Calculated properties

Ga5Al3P4As4 (R3m), (10-10) plane strained biaxially by -1% by MACE-MPA-0 (machine-learned potential) => atomic volume 22 Å^3/atom
Ti (P6/mmm) by TPSS (remark: doubtful: it includes the strain energy of another functional's geometry) => energy relative to hcp -9.37 meV/atom
WMoO6 (P2_1), uniaxial strain ε = -1.5% along [010] by PET-MAD-S 1.6 (machine-learned potential) => atomic volume 14 Å^3/atom
MnFePd3Ni3 (P4mm), (001) plane strained biaxially by -1.5% by LDA => total magnetic moment per atom 1.1 μB per atom
Na4AuTl3 (P-4m2) by PET-OMAD-S (machine-learned potential) => enthalpy of formation -0.2 eV/atom
WTiAl10 (P312), uniaxial strain ε = -1% along [0001] by PET-OMAD-S (machine-learned potential) => atomic volume 15 Å^3/atom
Ge3C (P-4m2) by GFN1-xTB (tight binding) => lowest optical phonon frequency at Γ (imaginary shown as negative) 78.81 cm^-1
CdZn3S3Se (P3m1) by PET-MAD-S 1.6+D3(BJ) (machine-learned potential) => elastic modulus C44 21.09 GPa, ν (Hill average) 0.331, longitudinal acoustic velocity (polycrystalline average) 4.707 km/s, polycrystalline shear wave velocity 2.368 km/s, elastic Debye temperature θ_D 284.9 K
Ti6AlSiC4 (P-6m2) by PBE (remark: doubtful: it includes the strain energy of another functional's geometry) => enthalpy of formation -0.8 eV/atom
GaAl3N4 (P3m1), uniaxial strain ε = -0.8% along [0001] by PBEsol => strain-induced change in total energy 0.831 meV/atom, uniaxial normal stress (compression negative) -2.585 GPa
zinc-blende GaAs (F-43m), +3% biaxial strain in the (001) plane by bond-order (force field) => strain-induced change in total energy 15.02 meV/atom, mean in-plane stress σ_∥ (positive = tensile) 3.444 GPa
Mg2PCl (R3m) by r2SCAN+D3(BJ) => enthalpy of formation -1.0 eV/atom
HfMo2N3 (P6_3/mmc), (11-20) plane strained biaxially by +3% by PET-OMat-S (machine-learned potential) => strain-induced change in total energy 36.73 meV/atom, mean in-plane stress σ_∥ (positive = tensile) 18.19 GPa
PbZnSeTe (R3m) by PBEsol => crystal density 7.901 g cm⁻³, mean nearest-neighbour distance 2.830 Å, lattice parameter along the a axis 4.119 Å, cell parameter along the c axis 20.56 Å, ⟨d⟩ from the Zn site to its 6 NNs 2.779 Å
PtNi3Ge2Si2 (Pm), (100) plane strained biaxially by +3.6% by PBE => calculated energy band gap 0.0 eV
Cs4PbSnSe6 (Cm), (001) biaxial strain, ε_∥ = +3%, ε_⊥ = 0 by HSE06@PBE => calculated E_g^dir 1.928 eV
hcp Sr (P6_3/mmc) by r2SCAN => density of states N(E) averaged over approximately E_F ± 0.2 eV 1.264 states/eV per atom, average v_F 3.344 10⁵ m/s
Dy3V3In (P21/m) by PBE => lattice parameter along the a axis 4.826 Å, unit cell dimension b 12.51 Å, cell parameter along the c axis 5.875 Å, interaxial angle β in the conventional cell 114.2 deg
AuBiO2 (P4mm) by PBE (remark: doubtful) => cell parameter along the c axis 3.977 Å
SnGeSeTe (P4/mmm) by PET-OMAD-S (machine-learned potential) => atomic volume 26 Å^3/atom
WO3 (P4/nmm), -1.6% biaxial strain in the (001) plane by WC => lowest optical phonon frequency at Γ (imaginary shown as negative) -126.3 cm^-1
NiRu (P4/mmm) by r2SCAN => lowest optical phonon frequency at Γ (imaginary shown as negative) 183.5 cm^-1
TiVPbS6, sheet, on the lattice of TiVSnS6 by r2SCAN+rVV10 => calculated energy band gap 0.0 eV
In8PAs7 (R3) by PBE => enthalpy of formation -0.1 eV/atom
VSe2, sheet by PBEsol (remark: without LO-TO splitting) => ω_max(Γ) 368 cm^-1
α-cristobalite SiO2 (P4_32_12), uniaxial strain ε = +2% along [110] by PBE0@PBE => calculated energy band gap 8.0 eV [experimental value: unstrained SiO2 (α-quartz, P3121): band gap = 8.9 eV]
cuprite Cu2O by PBEsol => atomic volume 13 Å^3/atom [experimental value: volume = 12.97 Å³/atom (diffraction)]
Pt2Cu3Al5 (P4/mmm), +1.5% biaxial strain in the (001) plane, other dimensions held by EAM (force field) (remark: doubtful: it relaxed to a cell whose proportions differ from the given one's by over 8%) => strain-induced change in total energy 4.244 meV/atom, mean in-plane stress σ_∥ (positive = tensile) 2.962 GPa
Rb3FeF6 (I4/mmm) by PBE => calculated energy band gap 1.3 eV
Sr2HfSnO6 (C2/m), at 8 GPa by HSE06@PBE => calculated energy band gap 6.5 eV
SnSi2 (Cm) by PBE (remark: doubtful: it includes the strain energy of another functional's geometry) => enthalpy of formation 0.1 eV/atom
Sr2NiTeO6 (I4/m) by MS2 (remark: not the ground state) => maximum site-projected spin moment 1.684 μ_B